DFT results

ordered In0.5Ga0.5S0.5Se0.5 (#160), two-dimensional structure, 1 layer by PBE+D3(BJ) => theoretical direct band gap 1.305 eV
γ-AlH3, (0 1 0) slab, 11.1 Å film by LDA => theoretical direct band gap 2.605 eV; vs experimental value: bulk AlH3 (R-3c): optical gap = 3.72 eV (powder, UV-vis diffuse reflectance absorption edge)
β-Si3N4, (0001) slab, 7.3 Å film by r2SCAN => theoretical direct band gap 2.291 eV; vs experimental value: bulk Si3N4 (cubic spinel, Fd-3m): band gap = 4.8 eV (powder, soft X-ray absorption and emission spectroscopy)
InAl2Sb3 (#156), (11-20) slab, 6.7 Å film by HSE06@PBE => theoretical direct band gap 0.946 eV